Calculated properties

HfTiZnIn (P4mm), +2.4% biaxial strain in the (001) plane
functional: rev-vdW-DF2
average volume per atom: 18.7 Å³/atom

orthorhombic AgCNS, biaxial ε∥ = -2%, (001) plane
functional: DFT (r2SCAN)
average volume per atom: 20.1 Å³/atom
lab value: unstrained AgCNS (Pnnm): volume = 20.16 Å³/atom (diffraction)

MoAsP (C2/m)
functional: DFT (LDA)
average volume per atom: 15.3 Å³/atom

Zr4CO (P2/m, #10)
functional: BLYP
average volume per atom: 17.3 Å³/atom

AlMn3Cr2 (P4/mmm, #123), pressurized to 10 GPa
functional: hybrid DFT (HSE06)
average volume per atom: 10.7 Å³/atom

Mn4Pt4BiSb3 (P-43m)
functional: DFT (r2SCAN)
average volume per atom: 20.4 Å³/atom

Cd2SSe (I-42d, #122)
functional: PET-OMat-S (machine-learned potential)
average volume per atom: 28.0 Å³/atom

AlBP2 (P3m1, #156)
functional: DFT-PBEsol
average volume per atom: 15.8 Å³/atom

CuNb5 (Cmmm)
functional: DFT (r2SCAN)
average volume per atom: 17.2 Å³/atom

FeCaOS (Cmc2_1, #36)
functional: DFT-PBEsol
average volume per atom: 15.8 Å³/atom
lab value: FeCaOS (P63mc): volume = 17.29 Å³/atom (293 K, diffraction)

NbSiAs (P4/nmm, #129)
functional: hybrid DFT (HSE06)
average volume per atom: 15.9 Å³/atom
lab value: volume = 16.04 Å³/atom (diffraction)

MgAl2Se4 (Fd-3m)
functional: hybrid DFT (HSE06)
average volume per atom: 22.2 Å³/atom